Simulation summary

compound & space group & case & method & remark & result & observed \\
\hline
Nb₉Mo₇ & Pm-3m, cubic & - & r²SCAN & - & a-axis lattice constant 6.455 Å & - \\
Ta3Mo2Rh & P4/mmm & Fe substituting for Mo, 1 in 8 & r²SCAN & - & a-axis lattice constant 3.208 Å; lattice parameter c 9.500 Å; average distance from the dopant site to its 14 nearest neighbors 2.936 Å; change in cell volume per atom -1.093 % & - \\
CuPtBiS3 & P212121 & - & r²SCAN & - & a-axis lattice constant 4.954 Å; lattice constant b 7.752 Å; lattice parameter c 12.64 Å & a = 4.925, b = 7.715, c = 12.838 Å (diffraction, on the paper's own axes) \\
magnesium nitride & Ia-3, cubic & manganese substituting for magnesium, site fraction 1/24 & HSE06 & - & a-axis lattice constant 9.922 Å; average distance from the dopant site to its 4 nearest neighbors 2.161 Å; change in cell volume per atom 0.076 % & - \\
Zr₇C₂N₅ & P-1, triclinic & sulfur substituting for nitrogen (site 1 of 3), site fraction 1/10 & r²SCAN & - & a-axis lattice constant 3.304 Å; lattice constant b 5.729 Å; lattice parameter c 9.912 Å; average distance from the dopant site to its 6 nearest neighbors 2.506 Å; change in cell volume per atom 3.336 % & - \\
yttrium monoxide & R-3m, rhombohedral & - & r²SCAN & - & a-axis lattice constant 3.594 Å; lattice parameter c 19.38 Å; density 4.822 g/cm^3; average nearest-neighbor distance 2.224 Å; shortest nearest-neighbor distance 2.192 Å & - \\
InGa₅P₆ & R3, rhombohedral & cadmium substituting for indium, site fraction 1/4 & r²SCAN & - & a-axis lattice constant 6.743 Å; lattice parameter c 19.25 Å; average distance from the dopant site to its 4 nearest neighbors 2.512 Å; change in cell volume per atom -0.174 % & - \\
half-Heusler TiPtGe & F-43m & Ru substituting for Ge, 1 in 8 & r²SCAN & - & a-axis lattice constant 5.963 Å; average distance from the dopant site to its 4 nearest neighbors 2.623 Å; change in cell volume per atom 0.665 % & - \\
ZrSn₃S₈ & P-3m1, trigonal & selenium substituting for sulfur (site 4 of 4), site fraction 1/24 & r²SCAN+D3(BJ) & - & a-axis lattice constant 3.668 Å; lattice parameter c 23.69 Å; average distance from the dopant site to its 3 nearest neighbors 2.679 Å; change in cell volume per atom 0.595 % & - \\
K4H3F & I4/mmm & - & r²SCAN & - & a-axis lattice constant 5.535 Å; lattice parameter c 11.12 Å & - \\
Mg₂Y₃Au₃Zn & Amm2, orthorhombic & - & r²SCAN & - & a-axis lattice constant 4.007 Å; lattice constant b 13.10 Å; lattice parameter c 7.508 Å; density 8.190 g/cm^3; average nearest-neighbor distance 2.854 Å; shortest nearest-neighbor distance 2.730 Å & - \\
CaV₃Sb₄ & Fmmm, orthorhombic & tungsten substituting for vanadium (site 1 of 2), site fraction 1/12 & r²SCAN & - & a-axis lattice constant 5.606 Å; lattice constant b 9.766 Å; lattice parameter c 24.16 Å; change in cell volume per atom 0.333 % & - \\
Mg₈SiSn₃ & Pm-3m, cubic & gallium substituting for tin, site fraction 1/6 & r²SCAN & - & a-axis lattice constant 6.619 Å; average distance from the dopant site to its 8 nearest neighbors 2.786 Å; change in cell volume per atom -1.669 % & - \\
Ca₂Ga₂O₅ & Ima2, orthorhombic & selenium substituting for oxygen (6-fold site), site fraction 1/20 & HSE06 & doubtful: two programs disagree under PBEsol & a-axis lattice constant 14.45 Å; lattice constant b 6.105 Å; average distance from the dopant site to its 2 nearest neighbors 2.516 Å; change in cell volume per atom 10.22 % & - \\
Hg5S2Te3 & F222 & - & r²SCAN & - & a-axis lattice constant 6.336 Å; lattice constant b 6.340 Å; lattice parameter c 31.38 Å & - \\
Ir₂Co₅ & R-3m, rhombohedral & - & GGA-PBEsol & - & a-axis lattice constant 2.585 Å; lattice parameter c 42.75 Å & - \\
Ca₂Pt₃CuAs₄ & P-4m2, tetragonal & - & r²SCAN & - & a-axis lattice constant 4.296 Å; lattice parameter c 10.25 Å & - \\
Pb3SnSe4 & P-1 & - & r²SCAN & - & a-axis lattice constant 4.341 Å; lattice constant b 7.519 Å; lattice parameter c 7.522 Å & - \\
Ti₃Pt₄Si₄ & C2/m, monoclinic & - & r²SCAN & - & a-axis lattice constant 7.809 Å; lattice constant b 12.63 Å; lattice parameter c 3.894 Å & - \\
SiGe & P1, triclinic & - & r²SCAN & - & a-axis lattice constant 3.926 Å; lattice constant b 6.789 Å; lattice parameter c 11.75 Å & - \\
SnSi₃C₂Ge₂ & Pm, monoclinic & - & r²SCAN & - & a-axis lattice constant 6.281 Å; lattice constant b 3.603 Å; lattice parameter c 12.00 Å & - \\
β-nickel pyrophosphate & - & - & HSE06 & not the ground state & a-axis lattice constant 6.436 Å; lattice constant b 8.268 Å; lattice parameter c 4.476 Å & - \\
BaSbAsO₆ & P312, trigonal & - & r²SCAN & - & a-axis lattice constant 5.119 Å; lattice parameter c 5.828 Å & - \\
iodine & C2, monoclinic & substitutional tellurium (site 3 of 4), site fraction 1/24 & rVV10 & - & a-axis lattice constant 7.687 Å; lattice constant b 4.477 Å; lattice parameter c 14.81 Å; average distance from the dopant site to its 2 nearest neighbors 2.949 Å; change in cell volume per atom -0.434 % & - \\
Ba₃Mg₂Zn & P4/mmm, tetragonal & - & r²SCAN & - & a-axis lattice constant 4.193 Å; lattice parameter c 13.30 Å & - \\
Sc₃Te₄ & P-1, triclinic & - & r²SCAN & - & a-axis lattice constant 4.135 Å; lattice constant b 7.242 Å; lattice parameter c 7.934 Å & - \\
Mg₂NbRh₄In & P4/mmm, tetragonal & - & r²SCAN & - & a-axis lattice constant 4.369 Å; lattice parameter c 6.453 Å & - \\
CsKPtTe₂ & Imm2, orthorhombic & - & HSE06 & - & a-axis lattice constant 4.028 Å; lattice constant b 8.287 Å; lattice parameter c 10.90 Å; density 5.682 g/cm^3; average nearest-neighbor distance 3.059 Å; average distance d_avg from Cs to the 17 nearest atoms 4.184 Å & - \\
Mg₄In₄Sn & I4/mmm, tetragonal & - & r²SCAN & - & a-axis lattice constant 9.810 Å; lattice parameter c 4.399 Å & - \\
Ga₃Al₄As₇ & Imm2, orthorhombic & - & r²SCAN & - & a-axis lattice constant 4.016 Å; lattice constant b 28.06 Å; lattice parameter c 5.673 Å & - \\
In₃BiTe₄ & I4/mmm, tetragonal & - & r²SCAN & - & a-axis lattice constant 6.307 Å; lattice parameter c 12.74 Å; density 6.969 g/cm^3; average nearest-neighbor distance 3.153 Å; shortest nearest-neighbor distance 3.153 Å & - \\
Mn₂Fe₄PdNi₅ & P2/m, monoclinic & rhenium substituting for manganese, site fraction 1/4 & GGA-PBEsol & - & a-axis lattice constant 5.022 Å; lattice constant b 3.602 Å; lattice parameter c 7.960 Å; average distance from the dopant site to its 12 nearest neighbors 2.536 Å; change in cell volume per atom 1.273 % & - \\